Calculated properties

DFT (PBEsol) predicts that Sr$_2$PtO$_4$ (Imma, orthorhombic) has an atomic volume of 15.7 A^3/atom.

HSE06 hybrid DFT gives V$_3$Mo$_5$ (P4/mmm, tetragonal) (under 16 GPa pressure) an atomic volume of 13.6 A^3/atom.

SevenNet-l3i5 (machine-learned potential) gives AuZnGe (F-43m, cubic) an atomic volume of 19.6 A^3/atom.

HSE06 hybrid DFT gives cubic double perovskite strontium aluminum tantalate (under 2.5 GPa pressure) an atomic volume of 11.6 A^3/atom.

r2SCAN meta-GGA predicts that TiCr$_3$ (Immm, orthorhombic) has an atomic volume of 12.4 A^3/atom.

r²SCAN+D3(BJ) gives ordered Mg$_{0.25}$Cd$_{0.25}$Zn$_{0.5}$Te$_{0.5}$S$_{0.5}$ (P2, monoclinic) an atomic volume of 25.8 A^3/atom.

r²SCAN+D3(BJ)-ATM gives KHI$_2$ (C2/c, monoclinic) an atomic volume of 38.0 A^3/atom.

DFT (PBEsol) gives In4P3As (P3m1) an atomic volume of 26.1 A^3/atom.

DFT-LDA gives Na$_2$HgSiS$_4$ (I-42m, tetragonal) (ε_[110] = -4.5%, uniaxial) an atomic volume of 22.6 A^3/atom.

PET-MAD-S 1.6 (machine-learned potential) gives Sc$_5$Nb$_2$O$_{12}$ (C2/m, monoclinic) an atomic volume of 11.6 A^3/atom.

r²SCAN+D3(BJ)+SOC gives Ba2SrO3 (Cmcm) (at 1.5 GPa) an atomic volume of 18.7 A^3/atom.

DFT (PBEsol) predicts that LiMgPtAs (F-43m, cubic) has an atomic volume of 15.1 A^3/atom.

DFT-LDA predicts that TiNH (F-43m, cubic) has an atomic volume of 8.1 A^3/atom.

r2SCAN meta-GGA gives hexagonal LiO (P63/mmc) (+2% biaxial strain in the (11-20) plane) an atomic volume of 8.2 A^3/atom. As measured, unstrained LiO (P63/mmc) has a volume of 8.47 Å³/atom (diffraction).

MACE-MPA-0 (machine-learned potential) predicts that Sr$_3$ZnO (Pm-3m, cubic) has an atomic volume of 27.9 A^3/atom.

r2SCAN meta-GGA predicts that TaCr$_2$N (Cmmm, orthorhombic) has an atomic volume of 11.6 A^3/atom.

PET-OMAD-S (machine-learned potential) predicts that Cd4Mg2STe5 (P3m1) has an atomic volume of 32.1 A^3/atom.

DFT (PBEsol) gives Nb$_6$InSn (Pm-3, cubic) (ε_[001] = -2%, uniaxial) an atomic volume of 18.1 A^3/atom.

DFT-LDA predicts that RbKZnSn (P2$_1$/m, monoclinic) (+3.6% isotropic strain within the (001) plane) has an atomic volume of 34.9 A^3/atom.

DFT (PBEsol) gives SrCaMgAsBi (Cmc2$_1$, orthorhombic) an atomic volume of 29.6 A^3/atom.

HISS+SOC gives LiBiCl6 (P312) an atomic volume of 25.5 A^3/atom.

PET-OMAD-S (machine-learned potential) gives ordered HgS$_{0.25}$Se$_{0.5}$Te$_{0.25}$ (Pmm2, orthorhombic) an atomic volume of 29.3 A^3/atom.

DFT (PBEsol) predicts that GeTi$_3$O$_8$ (P2/m, monoclinic) has an atomic volume of 10.1 A^3/atom.

EAM (force field) predicts that Ti2WCu (P4/mmm) (remark: doubtful: it relaxed to a cell whose proportions differ from the given one's by over 8%) has an atomic volume of 15.8 A^3/atom.